Simulation summary

Calculations on Al₄N₃As (space group Cm) with vdW-DF2 (remark: doubtful: it includes the strain energy of another functional's geometry) yield a formation energy of -1.12 eV atom⁻¹.

With HSE06, we obtain for cesium hexafluorobromate (space group R-3m) (remark: doubtful) an average electron effective mass of 1.83 mₑ.

Calculations on Bi₄Cu₂Mg₂Ba₃ (space group P-3m1) (under biaxial strain of +1% in the (0001) plane) with PBEsol yield a strain-induced change in total energy of 1.583 meV per atom and an average in-plane normal stress (+ tensile, − compressive) of 0.871 GPa.

Calculations on PdPtFe₄ (space group F-43m) (+2% [001] uniaxial strain) with MACE-MPA-0 (machine-learned potential) yield a cell volume per atom of 13.2 Å3/atom.

With PBEsol, we obtain for Be2GeSiAs4 (space group I-4) a cell volume per atom of 19.3 Å3/atom.

Calculations on COSe (space group R3m) (under biaxial strain of +3% in the (10-10) plane) with HSE06+BSE yield a lowest direct exciton binding energy of 3.760 eV and an excitation energy of the lowest-lying bright excitonic state of 3.952 eV.

Calculations on Co₃Mn₂Ge (space group P-3m1) (under 6 GPa) with PBEsol yield a N(E) within ~0.2 eV of E_F of 0.332 states/eV per atom, a spin polarization around the Fermi energy of 99.66 %, a G_H of 115.5 GPa, a VRH-averaged elastic modulus E of 301.3 GPa, a second-order elastic constant C11 of 448.4 GPa and a second-order elastic constant C12 of 177.4 GPa.

Measurements on unstrained USSe (Pnma) find a saturation moment per atom of 0.3633 μB (2 K, SQUID magnetometry). Calculations on USSe (space group Pnma) (+0.5% [100] uniaxial strain) with r²SCAN yield a net spin moment of 0.67 μB/atom.